Ca3HgCu2O6 [P2/m] by SevenNet-0 (machine-learned potential) → bulk modulus K 104 GPa
In2Ga2NAs3 [R3m] by PET-OMat-S (machine-learned potential) → bulk modulus K 63 GPa
fluorite-type CoSi2 [Fm-3m] by GGA-PBE → bulk modulus K 179 GPa; vs experiment: CoSi2 (Fm-3m): bulk modulus = 158 GPa (298 K, 660 A film on Si(100), from fitted C11 and C12, Brillouin scattering)
Hg2Zn4Se3Te3 [P3m1] by GGA-PBEsol → bulk modulus K 51 GPa
ordered In0.5Ga0.5Se [P4/mmm] by MACE-MPA-0 (machine-learned potential) → bulk modulus K 49 GPa
rock-salt HfN [Fm-3m] by AM05 → bulk modulus K 294 GPa; vs experiment: bulk modulus = 260 GPa
alpha-elemental tin [Fd-3m] by PET-OMat-S (machine-learned potential) → bulk modulus K 34 GPa; vs experiment: bulk modulus = 42.6 GPa (α (diamond cubic))
rock-salt cadmium(II) selenide by LDA → bulk modulus K 79 GPa; vs experiment: bulk modulus = 74 GPa (6-coordinate, high-pressure phase)
TiRu [Pm-3m], constrained to the ZrRu lattice by r²SCAN → bulk modulus K 94 GPa
FeCoW2O8 [P2] by MACE-MPA-0 (machine-learned potential) → bulk modulus K 135 GPa
PbCaO2 [Pmma] by revPBE → bulk modulus K 68 GPa
BaSrRuTiO6 [P42/mmc] by MACE-MPA-0 (machine-learned potential) → bulk modulus K 164 GPa